Calculated properties

## Ba4In6O13(100) (Iba2, #45)
DD-RSH-CAM, as a correction to r2SCAN+rVV10 results
depth of the valence band maximum below the vacuum level from DD-RSH-CAM: 6.61 eV
electron affinity (EA) from the DD-RSH-CAM hybrid functional: 3.99 eV

## Sc2MnFe3 (R-3m, #166)
DFT-r2SCAN results
bulk modulus B0: 96 GPa

## Ni8ZnSi2(123) (Immm, #71)
RPBE results
Ead of N using RPBE: -0.11 eV

## LaFe2AsN (Cmcm, #63), V_N×
DFT-r2SCAN results
ΔM_tot per vacancy: 0.00 μ_B

## YInN2 (Pna21)
HSE06 with spin-orbit coupling where it matters, at 300 K results
density of states effective mass for electrons mde with the HSE06 hybrid functional: 0.37 m₀

## Cd2Sn2As3P (C2, #5)
DFT-HSE06 results
computed min. direct gap: 0.44 eV
computed band gap in the presence of spin-orbit coupling: 0.38 eV

## CoAs2O6 (P-31m, #162)
DFT-HSE06 results
maximum on-site magnetic moment: 2.69 μ_B
magnetization: 0.00 T
energy gain of the FM state over the most stable alternative spin configuration: -6 meV per magnetic atom
measured: ordered moment = 2.66 μB (for Co, low-temperature neutron powder diffraction)

## Ti15In (P-6m2), no spin
DFT-r2SCAN results
ρ_calc: 4.93 g/cm³
cohesive energy Ec: 4.56 eV per atom
DOS at the Fermi level: 0.90 per eV per atom

## LiHoO2 (P21/c)
DFT-HSE06 results
remark: 4f levels left out
computed band gap: 5.7 eV

## MgAl2GeN4 (I-42m, #121), C_i
r2SCAN, against HSE06's band edges results
donor CTL below the CB minimum: 1.78 eV
acceptor ionisation energy (EA − EV): 3.73 eV
min(ET − EV, EC − ET) for the deepest defect level: 1.78 eV

## CaGdO2 (R-3m, #166), Cl_i
DFT-r2SCAN results
remark: with one O atom pushed out of its site
ΔV on adding one Cl atom: 30.1 Å^3

## BaNiF6 (R-3m, #166)
DFT-HSE06 results
computed band gap: 4.0 eV